{"formula": "Sr2OTe", "sg": "#63", "xc": "SevenNet-0+D3(BJ) (machine-learned potential)", "volume [Å³ per atom]": 27.9}
{"formula": "Zr2Pt2Te2SSe5", "sg": "Pm", "xc": "r2SCAN+rVV10", "volume [Å³ per atom]": 24.5}
{"formula": "SnAu2InBi", "sg": "#156", "xc": "DFT (r2SCAN)", "volume [Å³ per atom]": 28.2}
{"formula": "MnSeF", "sg": "#156", "xc": "rev-vdW-DF2", "volume [Å³ per atom]": 17.5}
{"formula": "Pt3Ir2Co", "sg": "#65", "xc": "N12", "volume [Å³ per atom]": 14.1}
{"formula": "SnSSe", "sg": "C2/c", "xc": "rVV10", "volume [Å³ per atom]": 25.4}
{"formula": "Ti7Cr6", "sg": "#166", "xc": "PET-OMat-S (machine-learned potential)", "volume [Å³ per atom]": 14.5}
{"formula": "CdNb2O6", "sg": "#38", "xc": "hybrid DFT (HSE06)", "volume [Å³ per atom]": 19.6}
{"formula": "ScTiGe4", "sg": "#38", "xc": "DFT (PBEsol)", "volume [Å³ per atom]": 16.7}
{"formula": "InGaGe2Te6", "sg": "P312", "xc": "r2SCAN+D3(BJ)", "volume [Å³ per atom]": 31.0}
{"formula": "Sc2Cu3", "sg": "#139", "xc": "hybrid DFT (HSE06)", "volume [Å³ per atom]": 16.2}
{"formula": "Al8C2S5O3", "sg": "#1", "xc": "MACE-MPA-0 (machine-learned potential)", "volume [Å³ per atom]": 16.4}
{"formula": "MoNiAu2", "sg": "#99", "xc": "r2SCAN+rVV10", "volume [Å³ per atom]": 14.9}
{"formula": "Mg2Pd3Sn", "sg": "#164", "xc": "DFT (r2SCAN)", "volume [Å³ per atom]": 16.4}
{"formula": "Pd3AuBi6Sb2", "sg": "#148", "xc": "SevenNet-0 (machine-learned potential)", "volume [Å³ per atom]": 26.4}
{"formula": "NiAs-type NbS", "xc": "MACE-MPA-0 (machine-learned potential)", "volume [Å³ per atom]": 15.7, "measured": "volume = 15.42 Å³/atom (diffraction)"}